Task: estimate the LAK result for FeNi2 (space group I4/mmm).
Answer: magnetic moment per atom 1.41 Bohr magnetons per atom
Experimentally, FeNi2 (alloy, Fm-3m) has a saturation moment per atom of 1.444 μB (2 K, SQUID).

Task: estimate the PBE+D3(BJ) result for WMo2ReSe8 (space group P-6m2) (-1% biaxial strain in the (0001) plane).
Answer: magnetic moment per atom 0.00 Bohr magnetons per atom

Q: What does SCAN give for BiFe2AlO6 (space group R3) (-1.6% isotropic strain within the (0001) plane)?
A: The magnetic moment per atom is 0.00 Bohr magnetons per atom.

Task: estimate the DFT-PBE result for FeMnSSe (space group R3m).
Answer: magnetic moment per atom 1.25 Bohr magnetons per atom

Q: What does DFT-PBEsol give for LuNi5 (space group P6/mmm) (+1.2% isotropic strain within the (11-20) plane)?
A: The magnetic moment per atom is 0.23 Bohr magnetons per atom.

Q: What does DFT-r2SCAN give for SrTi2ZrO6 (space group P4/mmm) (remark: doubtful)?
A: The magnetic moment per atom is 0.00 Bohr magnetons per atom.

Q: What does MS2 give for Pb2TiNbO6 (space group P4/mmm)?
A: The magnetic moment per atom is 0.07 Bohr magnetons per atom.

Task: estimate the DFT-PBEsol result for RuIrCo (space group P3m1) (uniaxial strain ε = +2% along [11-20]).
Answer: magnetic moment per atom 0.00 Bohr magnetons per atom

Task: estimate the AM05 result for Cu3Au-type MnPt3.
Answer: magnetic moment per atom 1.04 Bohr magnetons per atom
In the lab, MnPt3 (Pm-3m) shows a saturation moment per atom of 1.01 μB.

Q: What does PBE+U give for CaCr2As2O10 (space group Fddd)?
A: The magnetic moment per atom is 0.27 Bohr magnetons per atom.

Task: estimate the PBE+U result for GdIr2B2 (space group Fddd).
Answer: magnetic moment per atom 1.46 Bohr magnetons per atom

Q: What does DFT (LDA) give for Fe2PtCo (space group I4/mmm) (in the Fe2PtPd lattice)?
A: The magnetic moment per atom is 1.86 Bohr magnetons per atom.

Task: estimate the DFT-PBE result for FeCo7 (space group Fmmm).
Answer: magnetic moment per atom 1.76 Bohr magnetons per atom

Task: estimate the DFT (LDA) result for CoAu2Cu (space group C2/m) (+1% isotropic strain within the (100) plane).
Answer: magnetic moment per atom 0.41 Bohr magnetons per atom

Q: What does DFT-PBEsol give for Sc7V (space group P-6m2)?
A: The magnetic moment per atom is 0.21 Bohr magnetons per atom.

Q: What does DFT-PBE give for Zr2Ni3Ga (space group P63/mmc)?
A: The magnetic moment per atom is 0.00 Bohr magnetons per atom.